Computed values

Formula & Space group & Case & Method & Remark & Result & experiment \\
\hline
Fe$_{2}$Ni$_{3}$Pt$_{2}$ & #65 & ε = +1% along [100], all other strain components zero & PET-OMat-S (machine-learned potential) & - & E$_{strained}$ − E$_{unstrained}$ 0.928 meV/atom; σ (uniaxial, tension positive) 2.353 GPa & - \\
WMo3S4Se2Te2 & P3m1 & P3m1 order with 0% unlike pairs & vdW-DF-cx & - & computed energy gap 0.0 eV & - \\
Cr$_{4}$MgMo & #216 & - & r²SCAN+rVV10 & - & volume 13 Å^3/atom & - \\
CSi$_{3}$Sn$_{6}$ & #119 & - & r2SCAN & - & crystallographic density D$_{x}$ 5.140 g/cm³; ⟨d$_{NN}$⟩ 2.496 Å; length of lattice vector a 4.126 Å; lattice constant c 30.69 Å; avg. NN distance at the Sn site (4 neighbors) 2.676 Å & - \\
SO2 & P21 & at 0.5 GPa & CAM-B3LYP & - & computed energy gap 7.6 eV & - \\
C$_{3}$S$_{8}$ & #2 & pressurized to 1 GPa & r²SCAN+D3(BJ) & without LO-TO splitting & ω$_{max}$(Γ) 1446 1/cm & - \\
N$_{2}$O$_{5}$Ti$_{4}$ & #108 & fixed Zr$_{4}$N$_{2}$O$_{5}$ cell & HSE06 & - & computed E$_{g}$ (direct) 2.745 eV; hole effective mass (harmonic mean over directions) 1.599 mₑ & - \\
N$_{3}$TiVZr & #156 & under biaxial strain of -1.5% in the (11$\bar{2}$0) plane & SCAN+rVV10 & - & density of states within about 0.2 eV of the Fermi energy 0.498 states/eV per atom & - \\
Pb$_{2}$SSe$_{2}$TeZn$_{2}$ & #38 & - & r2SCAN & - & photon energy at which the absorption coefficient reaches 10 μm⁻¹ 1.793 eV; R at 589 nm 34.08 %; refractive index at 589 nm 3.534; 589 nm extinction coefficient 0.942; refractive index at 193 nm 1.329; 193 nm extinction coefficient 1.846 & - \\
Pd2Pt2Al & I4/mmm & - & PET-OMat-S (machine-learned potential) & - & lowest zone-center optical phonon frequency (negative if imaginary) 76.70 1/cm & - \\
In4GaB2P7 & Imm2 & - & LDA & doubtful: it includes the strain energy of another functional's geometry & E$_{f}$ -0.1 eV atom⁻¹ & - \\
B27-BTi & - & [100] axis strained uniaxially by +3% & r2SCAN & - & volume 11 Å^3/atom & unstrained BTi (Pnma): volume 10.67 Å³/atom (diffraction) \\
Cu$_{2}$In$_{3}$Sn$_{2}$ & #12 & - & PBEsol & - & volume 21 Å^3/atom & - \\
Kr & #194 & pressurized to 8 GPa & HSE06+D3 & - & volume 29 Å^3/atom & - \\
Ca3Sc3Ge2TaO14 & P321 & - & r2SCAN & - & volume 13 Å^3/atom & - \\
MnO$_{8}$Rh$_{2}$W & #65 & -3.6% biaxial strain parallel to (100), zero out-of-plane strain & PBEsol & - & computed energy gap 0.0 eV & - \\
CaCl$_{4}$Pd & #140 & - & MACE-MPA-0 (machine-learned potential) & without LO-TO splitting & ω$_{max}$(Γ) 296 1/cm & - \\
BiPd$_{8}$Zn$_{2}$ & #12 & - & r2SCAN & - & E$_{f}$ -0.3 eV atom⁻¹ & - \\
Sc6MoO12 & R-3 & - & PBEsol & - & volume 11 Å^3/atom & - \\
BrCaO$_{6}$Rh & #149 & - & PBEsol & doubtful & static dielectric constant 21 & - \\
CaWO4 & I41/a & +3% uniaxial strain along [001] & evGW0@r²SCAN & - & computed E$_{g}$ (direct) 6.699 eV & - \\
PbCd2SnS4 & Pmmm & - & LAK & doubtful: it includes the strain energy of another functional's geometry & E$_{f}$ -0.6 eV atom⁻¹ & - \\
KTlO & C2/m & -2.4% uniaxial strain along [010] & DD-PBE0 & - & computed energy gap 2.1 eV & - \\
Co$_{3}$SiTa$_{2}$ & #194 & - & PBEsol+SOC & - & density of states within about 0.4 eV of the Fermi energy 1.019 states/eV per atom & - \\